Crystal, Symmetry, System, Functional, Result, experimental value
ditantalum pentoxide, Cmmm, "[001], [100] shear strain component = +1.8%", DSH, theoretical smallest direct gap 5.260 eV, "unstrained Ta2O5 (Amm2): band gap 4.0 eV (powder, diffuse reflectance)"
GaBi3S3Te3, Pm, biaxially strained by -1.2% in the (001) plane, GW (G0W0@r2SCAN), theoretical smallest direct gap 1.152 eV; median energy of the optical transitions 3.453 eV, -
GeCl2F3I, Cmce, at 0.5 GPa, r2SCANh, theoretical smallest direct gap 2.849 eV, -
BiN2F5, Immm, biaxially strained by -1.5% in the (100) plane, PBEsol0, theoretical smallest direct gap 5.374 eV, -
Pb5STe4, Imm2, -, GGA-PBEsol, theoretical smallest direct gap 0.558 eV, -
Zn2Ag3CuSi2S8, P1, uniaxial strain ε = +2% along [010], HSE, theoretical smallest direct gap 2.537 eV, -
Ga2BPAs2, Imm2, biaxially strained by +3% in the (001) plane, GGA-PBEsol, theoretical smallest direct gap 0.529 eV, -
Ga3Al2N3As2, C2, -, HSE, theoretical smallest direct gap 2.103 eV; hole mass (harmonic mean over directions) 1.390 m_e, -